Computed values

[GGA-PBEsol] Ti₂Fe₄SnC (R3̄m, rhombohedral) (remark: doubtful): near-Fermi-level density of states (DOS, window half-width ≈ 0.2 eV) = 0.371 states/eV per atom
[GGA-PBE] Mg₂PdAg (P4/mmm, tetragonal): V/N = 17.4 Å^3/atom
[WC] Mg3SSeTe (P3m1), at 1 GPa: electron band mass = 0.20 m_e
[GFN1-xTB (tight binding)] HfTi3O8 (C2/m), +2% biaxial strain in the (100) plane, other dimensions held: calculated lowest direct bandgap = 1.385 eV
[RPBE] La₂RuAlO₆ (P4/mmm, tetragonal) (remark: doubtful: it includes the strain energy of another functional's geometry): E_f = -2.48 eV atom⁻¹
[GGA-PBE] Li3Pb (Fm-3m): elastic modulus C44 = 30.81 GPa, Poisson's ratio from the Hill-averaged bulk and shear moduli = 0.233
[GGA-PBEsol] CoNiIn (P3m1, trigonal): near-Fermi-level density of states (DOS, window half-width ≈ 0.2 eV) = 1.025 states/eV per atom, spin polarization near EF = -46.70 %, maximum local spin moment = 1.045 μ_B
[PBE+D3(BJ)] Mo2SSe3 (P-6m2), +1.5% biaxial strain in the (0001) plane, other dimensions held: electron band mass = 0.76 m_e
[GGA-PBE] AlVC2 (P3m1), +2% biaxial strain in the (0001) plane: V/N = 11.6 Å^3/atom
[GGA-PBEsol] Al₅P₃AsSb (Cm, monoclinic), on the lattice of Ga5P3AsSb (remark: doubtful: it relaxed to a cell whose proportions differ from the given one's by over 8%): calculated band-gap energy = 0.00 eV
[r2SCAN+rVV10] WMoS₂Se₂ (P6̄m2, hexagonal), -1% uniaxial strain along [1-100]: calculated lowest direct bandgap = 0.848 eV; vs measured: WMoS2Se2 (alloy, P63/mmc): optical gap = 1.74 eV (nanostructure, UV-Vis absorbance)
[WC] SnP₃ (R3̄m, rhombohedral), at 2 GPa: near-Fermi-level density of states (DOS, window half-width ≈ 0.2 eV) = 0.237 states/eV per atom
[revPBE] PdNiSi (P6₃/mmc, hexagonal): D(EF) = 0.551 states/eV per atom
[HSE06@PBE] In₆GaAlN₈ (P3m1, trigonal): calculated band-gap energy = 1.30 eV
[MACE-MPA-0 (machine-learned potential)] Ge2ZrSnO6 (P4/mmm), at 8 GPa: V/N = 13.3 Å^3/atom
[PBE+U] Ni6MoO12 (R-3): unit-cell parameter a = 9.094 Å, lattice parameter c = 8.108 Å